DFT (LDA) gives the point defect Pb_Al (site 1 of 2) in ordered In0.25Ga0.25Al0.5P (R3m) (1/8 substitution) (remark: doubtful: it includes the strain energy of another functional's geometry) a substitution energy E_sub of 2.5 eV. PET-OMAD-S (machine-learned potential) gives Ba2 Cl2 P1 Rb1 (P-6m2) a bulk modulus B of 26 GPa. DFT-HSE06 predicts that ordered Na0.5Li2.5P (P3m1) has a calculated energy band gap of 1.6 eV. When bulk HfO2 (monoclinic, P21/c) is measured, the smallest direct gap is 5.61 eV (powder, 300 K, diffuse reflectance). HSE06@PBE predicts that the (010) facet of HfO2 (hafnia) (Pca2_1) (5.0 Å thick film) has a calculated direct band gap of 5.300 eV. DFT (LDA) gives L1₂-ordered AgPd3 a volume per atom of 15 Å^3/atom. In experiments on undoped RbH (Fm-3m), the optical gap is 4.91 eV (at an unstated temperature, by optical transmission). DFT-PBEsol gives the point defect V_Rb^0 in rocksalt rubidium hydride (32-atom supercell) a calculated largest spacing between adjacent energy levels near the Fermi level of 2.762 eV and a calculated energy separation between the highest filled and lowest empty states of 0.000 eV. DFT-r2SCAN predicts that C7 Ge5 (Cm) has a heat of formation of 0.8 eV/atom. BLYP predicts that the (010) surface of CaLa5 (C2/m) (7.5 Å film) has a mean density of states in a window of roughly ±0.2 eV centred on EF of 1.945 states/eV per atom.